Experimentally, Al2SiO5 (Pnma) has a band gap of 9.1 eV (single crystal, XPS valence edge plus core-level electron energy loss onset). DFT (LDA) gives sillimanite (Al2SiO5) in Pnma a calculated largest gap near EF of 5.092 eV and a calculated energy gap between occupied and unoccupied states of 5.092 eV.

PBE0@PBE predicts that sulfur at the selenium position (site 3 of 4) in ordered W0.75Mo0.25Se2 in Pmm2 (1 out of 16) has a calculated largest gap near EF of 1.934 eV and a calculated energy gap between occupied and unoccupied states of 1.934 eV.

In experiments on undoped Al2O3 (phase not stated), the band gap is 9.1 eV (single crystal, from linear temperature dependence to 0 K, VUV reflectance). DFT-HSE06 gives a neutral vacancy on the aluminum sublattice (5-fold site) in aluminum oxide in R3m (supercell size: 35 atoms) a calculated largest gap near EF of 3.964 eV, a calculated energy gap between occupied and unoccupied states of 0.647 eV, a net μ_spin per cell of 3 Bohr magnetons and a maximum spin magnetic moment on a single atom of 0.617 Bohr magnetons.

Measurements on Cd0.5Zn0.5S0.5Se0.5 (wurtzite, P63mc) find a band gap of 2.43 eV (film, 300 K, optical transmission). DFT-r2SCAN gives indium at the zinc position (next to 4 S) in CdZnSSe in P3m1 (In doping level: 25%) a calculated largest gap near EF of 0.385 eV and a calculated energy gap between occupied and unoccupied states of 0.000 eV.